First-principles data

We ran rev-vdW-DF2 on SiCl3 (space group C2/m) (shear strain of +6.75% between the [010] and [100] directions) (remark: without LO-TO splitting) and found that its maximum zone-center phonon frequency (no LO-TO splitting) is 598 cm-1.
We ran HSE06 on Cd4Sb6ICl (space group C2) and found that its computed band gap is 1.47 eV.
When ZnAg2GeS4 (space group I-4) ((001)-plane biaxial strain: +1.5%) is calculated with PET-OMat-S (machine-learned potential), the cell volume per atom is 22.2 A^3/atom.
When unstrained Na5CoSO2 (P4/mmm) is measured, the volume is 18.92 Å³/atom (diffraction). We ran MACE-MPA-0 (machine-learned potential) on Na5CoSO2 (space group P4/mmm) (-0.5% biaxial strain in the (001) plane) and found that its cell volume per atom is 19.4 A^3/atom.